Calculated properties

[DFT-r2SCAN] marcasite-type NiSe₂: atomic volume = 17.9 Å³/atom; vs experiment: NiSe2 (Pa-3): volume = 17.67 Å³/atom (diffraction)
[DFT-PBEsol] Ga₂CuAgS₂Te₂ [C2]: atomic volume = 23.6 Å³/atom
[r2SCAN+SOC] WZr₃ [Pm3̄n]: atomic volume = 20.7 Å³/atom
[DFT-r2SCAN] AlZn₂MgCa [I4̄m2] (remark: doubtful: two programs disagree under PBEsol): atomic volume = 20.6 Å³/atom
[BLYP] Ag₃Pt [Pm3̄m]: atomic volume = 18.4 Å³/atom
[SevenNet-0 (machine-learned potential)] NiNbTa [Ima2]: atomic volume = 15.8 Å³/atom
[SG4] Sc₄AsP₂Te [Cmmm]: atomic volume = 20.0 Å³/atom
[Stillinger-Weber (force field)] ZnHg₂SSe₂ [P3m1]: atomic volume = 25.2 Å³/atom